Computed values

Ta3Ti in Fm-3m, (110) surface, 9.3 Å film
functional: optB88-vdW
computed band gap: 0.00 eV

fluorite CdF2 in Fm-3m, (111) surface, 6.2 Å film
functional: rVV10
electron affinity: 5.24 eV
observed: CdF2 (fluorite, Fm-3m): electron affinity = 4 eV (single crystal, photoemission yield)

Si in Cmcm
functional: HSEsol
computed band gap: 0.87 eV
observed: Si (diamond cubic, Fd-3m): band gap = 1.12 eV (300 K, absorptance spectroscopy with Tauc analysis)

Sn2GeSiO8 in P2/m
functional: r²SCAN
remark: doubtful: the cell and its end members may not have kept one structure
energy of mixing from Ge3SiO8 and Sn3SiO8 in the P2/m structure: 28.03 meV/atom

KVSe2 in C2/c
functional: PBEsol
volume: 27.1 Å³ per atom

Sn2S3Se in Ima2, Bi-for-Se substitution (BiSe), 1 in 4
functional: PET-OMat-S (machine-learned potential)
substitution energy: 1.41 eV

TaVN2 in Imm2, (100) surface, 5.8 Å film
functional: PBEsol
work function: 3.94 eV

Ga5AlP3As3 in Pm
functional: GFN1-xTB (tight binding)
volume: 22.9 Å³ per atom

La2Zn6PbSi3 in P-6m2
functional: PBEsol
remark: doubtful: the cell and its end members may not have kept one structure
energy of mixing from LaZn3Si2 and LaZn3Pb2 in the P6/mmm structure: 27.38 meV/atom

GeSSe in P3m1, two-dimensional crystal, 2 layers
functional: HSE03
electron affinity: 5.86 eV

cobalt aluminate spinel, neutral Al-on-Co antisite (AlCo), 56-atom cell, from the pure elements
functional: r²SCAN
defect formation energy: -2.50 eV

2H-zinc selenide, (10-10) surface, 14.0 Å film
functional: PET-OMat-S (machine-learned potential)
surface energy: 0.27 J/m²
observed: ZnSe (F-43m): surface energy = 0.6 J/m² ((110) face, fracture energy, fracture experiments)

niobium monoxide, (110) thin film, about 8 Å thick, with W for the outermost Nb
functional: r²SCAN
work function: 4.30 eV

CsRb3H4 in Pm-3m, neutral Cs self-interstitial (Cs_i), 32-atom cell, from the pure elements
functional: PBE+D3(BJ)
remark: doubtful: it includes the strain energy of another functional's geometry
defect formation energy: 2.24 eV

PbSb2O6-type calcium metaantimonate
functional: PBE
energy of formation: -1.85 eV per atom

HfZrS3Te in Cm, two-dimensional crystal, 1 layer
functional: r²SCAN
computed smallest direct gap: 0.322 eV

CdZnW2O8 in P2
functional: MACE-MPA-0 (machine-learned potential)
bulk modulus: 117 GPa

PbCdTe2 in Pmn21, (100) surface, 9.1 Å film
functional: LDA
remark: doubtful: it includes the strain energy of another functional's geometry
surface energy: 0.40 J/m²

Al6SbAs5 in P31m, (10-10) surface, 12.2 Å film
functional: HSE06@PBE
electron affinity: 3.62 eV

chalcopyrite CuInS2 in I-42d, (110) surface, 5.8 Å film
functional: PBEsol
electron affinity: 4.34 eV
observed: CuInS2 (chalcopyrite, I-42d): electron affinity = 4.04 eV

PbSi2Ge2C5 in R3m
functional: r2SCAN+rVV10
hole mass (harmonic mean over directions): 0.481 m_e

Ga2SeS in R3m, two-dimensional crystal, 2 layers
functional: HSE06@PBE
remark: doubtful
ionization potential: 5.88 eV

hafnium disulfide, Sb-for-S substitution (SbS) in a sheet, 4.17% Sb
functional: HSE06
largest spin moment on one atom: 0.284 μB

Sr2HfPbO6 in P4/mmm
functional: PBEsol
shear modulus (Hill average): 80.28 GPa
Young's modulus (Hill average): 204.5 GPa
elastic constant C11: 254.7 GPa
elastic constant C12: 123.7 GPa
elastic constant C13: 73.87 GPa
elastic constant C33: 302.0 GPa

chalcopyrite lithium gallium selenide, (110) surface, 4.2 Å film
functional: PBEsol
computed smallest direct gap: 2.737 eV
observed: bulk LiGaSe2 (I-42d): band gap = 3.4 eV (powder, optical band gap)

Ba3ZrSnO7 in I4mm, neutral vacancy on the O sublattice (VO) (next to 1 Sn), 24-atom cell, from the pure elements
functional: PBEsol
defect formation energy: 4.63 eV

Ni2GaSb in Pmn21, (100) surface, 5.5 Å film
functional: PBEsol
mean distance to the nearest neighbour: 2.399 Å
distance between the film's outermost nuclei: 4.037 Å
shortest distance between two atoms: 2.358 Å

Zr2GeSiO8 in I-4
functional: r2SCAN+D3(BJ)
hole mass (harmonic mean over directions): 1.546 m_e

WMoO6 in P4/n, N substituting for O (next to 1 Mo), 1 in 24
functional: PBE
remark: doubtful: the moment doesn't fit the electron count, so bands are partly filled on this k-mesh
net spin moment of the cell: 0.688 μB
largest spin moment on one atom: 0.163 μB

WRuIr2O8 in Cmmm, neutral vacancy on the O sublattice (VO) (next to 1 Ir, 1 Ru and 1 W), 24-atom cell, from the pure elements
functional: LDA
remark: doubtful: it includes the strain energy of another functional's geometry
defect formation energy: 4.47 eV

tantalum disilicide in Fddd, (001) surface, 6.5 Å film
functional: PBEsol
work function: 4.48 eV
observed: TaSi2 (P6222): work function = 4.71 eV (298 K)

TiTaAl4 in Amm2, Si substituting for Al (site 4 of 4), 1 in 24
functional: PBEsol
substitution energy: -0.03 eV